{"formula": "V5S8", "sg": "C2/m, monoclinic", "xc": "DFT-r2SCAN", "remark": "the magnetic order is undecided", "largest atomic moment [μB]": 1.57, "magnetisation [T]": 0.06, "size of the spin polarisation at Fermi level [%]": 4, "experimental value": "ordered moment 1.5 μB (for V, neutron diffraction)"}
{"formula": "Ba3Zr2S7", "sg": "Cmcm", "xc": "r²SCAN+rVV10", "volume [Å³ per atom]": 26.5, "experimental value": "Ba3Zr2S7 (I4/mmm): volume 26.55 Å³/atom (295 K, diffraction)"}
{"formula": "Cs3CuTi2O6", "sg": "P1", "xc": "DFT-r2SCAN", "bulk modulus [GPa]": 15}
{"formula": "Ni5Si", "sg": "Cmmm, orthorhombic", "xc": "DFT-r2SCAN", "shear modulus [GPa]": 99, "Young's modulus [GPa]": 259}